compound, space group, case, theory, remark, calculated Eg [eV], measured
Ag2TeI4 (100), I4/m, film thickness 4.0 Å, N12-SX, -, 0.0, -
Sc2Cu2Zn (100), P4/mbm, film thickness 10.5 Å, WC, -, 0.0, -
Ca2Cu3, -, "(10-10)-oriented slab, about 11 Å thick, with europium in place of the outermost calcium", hybrid DFT (HSE06), -, 0.0, -
In5P4Sb (010), Cm, film thickness 8.5 Å, DFT-PBEsol, -, 1.2, -
anticotunnite Li2S (010), -, film thickness 3.8 Å, HISS, -, 3.9, -
CO2, C2, -, B3PW91, -, 10.1, -
La4PdPSe2, P2/m, -, LAK, -, 0.0, -
VTaO4 (010), P21/c, film thickness 4.7 Å, DFT-PBEsol, doubtful: the gap is so narrow that the bands may be crossed or inverted, 0.1, -
Li2PdBr6, P-31m, "sheet, 3 layers", HSE06+D3, -, 2.2, -
Fe6In2B, P-62m, -, DFT-PBEsol, -, 0.0, -
Na6AsBi, P-6m2, "(11-20) surface, 10.5 Å film", HISS, -, 0.8, -
NiAgRuCu2Al5, Cm, -, DFT-PBEsol, -, 0.0, -
Zr4Rh4InGa3, Imm2, -, DFT-PBEsol, -, 0.0, -
HgTl2PbBr4, C2/m, -, hybrid DFT (HSE06), -, 2.4, -
CuAlSeTe, Cc, -, hybrid DFT (HSE06), -, 2.2, -
Sr2Pd2Ga, C2/c, -, DFT (r2SCAN), -, 0.0, -
BaMnP2Se8, P-3, "(10-10) surface, 5.3 Å film", HISS, -, 0.2, -
Y5Ir4Ni (101), P4/mmm, film thickness 9.8 Å, BEEF-vdW, -, 0.0, -
PbSrHfS4, Cmmm, -, HISS, -, 2.0, -
ZnV2O6, C2, -, DFT (LDA), -, 2.5, "optical gap = 2.09 eV (from a Tauc plot for an indirect gap, at an unstated temperature, by diffuse reflectance, on a powder)"
Ti4FePd3 (110), P4/mmm, film thickness 8.0 Å, DFT-PBEsol, -, 0.0, -
Ni6In2N (111), Fm-3m, film thickness 8.7 Å, N12, -, 0.0, -
V7Fe6 (10-11), R-3m, film thickness 4.0 Å, PBEsol+DMFT, -, 0.0, -
YRhAu2 (100), I-4m2, film thickness 6.2 Å, hybrid DFT (HSE06), -, 0.0, -